When ordered RbAuSe0.5Te0.25S0.25 (Imm2, #44) (pressure: 6 GPa) is calculated with revTPSS, the calculated lowest direct bandgap is 2.224 eV. When Cd2GeTe4 (I-4, #82) (constrained to the Hg2GeTe4 lattice) is calculated with HSE06, the calculated lowest direct bandgap is 1.325 eV. When ZrSSe (Pnma, #62) is calculated with HSE06, the calculated lowest direct bandgap is 1.581 eV. When NaSnSb (R3m, #160) is calculated with r2SCAN (remark: doubtful: the gap is so narrow that the bands may be crossed or inverted), the calculated lowest direct bandgap is 0.528 eV. We ran AM05 on HfSiGe2O8 (C2/m) and found that its calculated lowest direct bandgap is 2.294 eV. In the lab, GaSb (zincblende, F-43m) at ambient pressure shows a band gap of 0.7 eV (300 K). When GaSb (pressure: 3 GPa) is calculated with WC, the calculated lowest direct bandgap is 0.241 eV. We ran HSE06 on AgHgPSe4 (Pc, #7) and found that its calculated lowest direct bandgap is 1.915 eV. We ran DD-RSH-CAM on Sr3Se2Te (P-3m1) and found that its calculated lowest direct bandgap is 3.626 eV. We ran DD-RSH-CAM on Li2TeI6 (P-31m, #162) and found that its calculated lowest direct bandgap is 2.989 eV. We ran HSE06 on ordered CaI0.5Cl1.5 (Cm, #8) and found that its calculated lowest direct bandgap is 5.346 eV. When ordered In0.75Ga0.25P0.75Sb0.25 (R3m, #160) (+3% [1-100] uniaxial strain, lateral dimensions fixed) is calculated with PBE0, the calculated lowest direct bandgap is 1.109 eV, the E(ε) − E(0) is 8.704 meV atom⁻¹ and the σ (uniaxial, tension positive) is 3.456 GPa. We ran revPBE0 on ordered Rb0.5K0.5Br (Fm-3m, #225) and found that its calculated lowest direct bandgap is 6.040 eV. When ordered Sr0.8Ca0.2S (I4/mmm, #139) is calculated with HSE06, the calculated lowest direct bandgap is 3.498 eV. In the lab, unstrained As2Se3 (phase not stated) shows a smallest direct gap of 2.0 eV (single crystal, 300 K, optical absorption). We ran HSE06+D3 on As2Se3 (R-3m, #166) (+3.6% biaxial strain in (0001), no Poisson relaxation) and found that its calculated lowest direct bandgap is 0.881 eV, its E(ε) − E(0) is 24.74 meV atom⁻¹ and its mean in-plane stress σ_∥ (positive = tensile) is 4.536 GPa. When Ca4Mg2BiAsSb2 (Pm, #6) is calculated with r2SCAN, the calculated lowest direct bandgap is 0.979 eV. As measured, unstrained WS2 (3R, R3m) has a smallest direct gap of 2.06 eV (77 K, A exciton transition energy, exciton binding not added). When 3R-WS2 ((0001) plane strained biaxially by +2.4%) is calculated with LDA, the calculated lowest direct bandgap is 1.544 eV.